HSE06+D3(BJ) gives S3SeW2 [R3m] (R3m chemical order, 15% hetero-pairs) a calculated band gap of 1.36 eV. evGW@r2SCAN gives C10H10Cl2HgN6O2 [P-1] a calculated band gap of 5.96 eV. DFT-r2SCAN predicts that Cl5CuNa4 [R3m] has a calculated band gap of 1.59 eV. DFT-PBEsol gives BaAgSeF [P4/nmm] a calculated band gap of 1.28 eV. M08-SO predicts that Cd2S4TeZn3 [R3m] has a calculated band gap of 2.09 eV. rVV10 predicts that C4O2Se4 [P21/c] (+1.5% biaxial strain in the (010) plane, other dimensions held) has a calculated band gap of 2.21 eV. MS1 predicts that L12 LaSn3 has a calculated band gap of 0.00 eV. When LaSn3 (Pm-3m) is measured, the band gap is 0 eV (a metal, no gap). r2SCAN0 predicts that α-CsO4Re [I41/amd] (at p = 4 GPa) has a calculated band gap of 6.73 eV. DFT-PBEsol gives Cd2Mg2S3Se [Amm2] a calculated band gap of 1.60 eV. PBEsol+D3(BJ) gives LiHS [Pmc21] a calculated band gap of 3.27 eV. r2SCAN0 predicts that Ag3KS2Se2Zr [Cmm2] has a calculated band gap of 3.05 eV. DFT (LDA) predicts that HfTaTeSSe2 [Pm] (+2.4% biaxial strain in the (001) plane) has a calculated band gap of 0.00 eV. vdW-DF-C09 predicts that CdHg3S2Te2 [R3m] (under uniaxial strain of +2% in the [1-100] direction) has a calculated band gap of 0.00 eV. DFT-HSE06 predicts that HgSbSe2I [C2/m] has a calculated band gap of 1.81 eV. rVV10 gives MoSe8Ti2Zr [C2/m] (ε_biax = +3% in the (100) plane, all other strains zero) a calculated band gap of 0.00 eV. HISS gives Fe2O12Te3 [P21/c] (remark: not the ground state) a calculated band gap of 4.68 eV.